Calculations on O₄VW in Cmmm with PET-OMat-S (machine-learned potential) (remark: doubtful: it relaxed to a cell whose proportions differ from the given one's by over 8%) yield a shear modulus (VRH average) of 80.40 GPa, a Hill Young's modulus EH of 214.0 GPa, a Poisson's ratio (Hill) of 0.331, a polycrystalline longitudinal sound velocity of 6.645 km s⁻¹, a S-wave velocity of the polycrystalline material of 3.340 km s⁻¹ and a θD from the mean sound velocity of 494.4 K.

Calculations on Mo₂W in P-3m1 (+3.6% equibiaxial strain in (0001), other strain components zero) with r²SCAN yield a calculated bandgap of 0.00 eV.

Experimentally, TeZn (P63mc) has a volume of 27.59 Å³/atom (diffraction). With WC, we obtain for hexagonal TeZn in P6₃mc a V/N of 29.0 Å^3/atom.

With PBE, we obtain for ordered LaSe₀.₇₅S₀.₂₅ in Pm-3m (with the lattice vectors of Lu₄Se₃S) a B0 of 191 GPa.